First-principles data

Experimentally, Mo (Im-3m) has a plasma energy of 7.5 eV. Experimentally, Mo (Im-3m) has a product of resistivity and mean free path of 6.2 10⁻¹⁶ Ω m² (film, 295 K, by Fuchs' model, Fuchs-Sondheimer fit of resistivity against thickness). We ran DFT-r2SCAN on Mo and found that its density of states within about 0.2 eV of the Fermi level is 0.568 states/eV per atom, its mean Fermi velocity is 8.331 10⁵ m/s, its Drude plasma energy (mean over directions) is 8.673 eV and its resistivity times mean free path, ρλ (mean over directions) is 6.240 10⁻¹⁶ Ω m².
When Hf2Cd [I4/mmm] (on the lattice of Hf2Cu) is calculated with DFT (LDA), the density of states within about 0.2 eV of the Fermi level is 0.756 states/eV per atom and the mean Fermi velocity is 4.177 10⁵ m/s.
When β-Sn [I41/amd, no. 141] (under 3 GPa pressure) is calculated with DFT-r2SCAN, the density of states within about 0.2 eV of the Fermi level is 0.419 states/eV per atom, the mean Fermi velocity is 13.79 10⁵ m/s, the Drude plasma energy (mean over directions) is 9.307 eV, the Drude plasma energy (in the basal plane) is 9.507 eV, the Drude plasma energy (along c) is 8.895 eV and the resistivity times mean free path, ρλ (mean over directions) is 8.443 10⁻¹⁶ Ω m².
When intermetallic ScNi [Pm-3m, no. 221] (under 4 GPa pressure) is calculated with DFT (LDA), the density of states within about 0.2 eV of the Fermi level is 0.606 states/eV per atom and the mean Fermi velocity is 6.371 10⁵ m/s.
When calcium ruthenium phosphide (CaRu2P2) [I4/mmm, no. 139] (keeping the LaRu2P2 lattice) is calculated with DFT-r2SCAN, the density of states within about 0.2 eV of the Fermi level is 0.331 states/eV per atom, the Drude plasma energy (mean over directions) is 4.075 eV, the Drude plasma energy (in the basal plane) is 4.067 eV, the Drude plasma energy (along c) is 4.092 eV, the resistivity times mean free path, ρλ (mean over directions) is 18.50 10⁻¹⁶ Ω m² and the resistivity times mean free path, ρλ (in the basal plane) is 18.76 10⁻¹⁶ Ω m².
In the lab, Ag (fcc, Fm-3m) shows a shear modulus of 29 GPa and a Young's modulus of 79 GPa. We ran DFT-PBEsol on 4H-Ag [P63/mmc] and found that its density of states within about 0.2 eV of the Fermi level is 0.273 states/eV per atom, its mean Fermi velocity is 13.58 10⁵ m/s, its shear modulus (Hill average) is 35.39 GPa, its Young's modulus (Hill average) is 96.57 GPa, its elastic constant C11 is 169.1 GPa and its elastic constant C12 is 103.2 GPa.
We ran LDA (VWN) on intermetallic Li2RhAl [F-43m, no. 216] (keeping the Li2AgAl lattice) and found that its density of states within about 0.2 eV of the Fermi level is 0.371 states/eV per atom and its mean Fermi velocity is 7.074 10⁵ m/s.
We ran DFT-r2SCAN on H-phase Ti2CAl and found that its density of states within about 0.2 eV of the Fermi level is 0.333 states/eV per atom.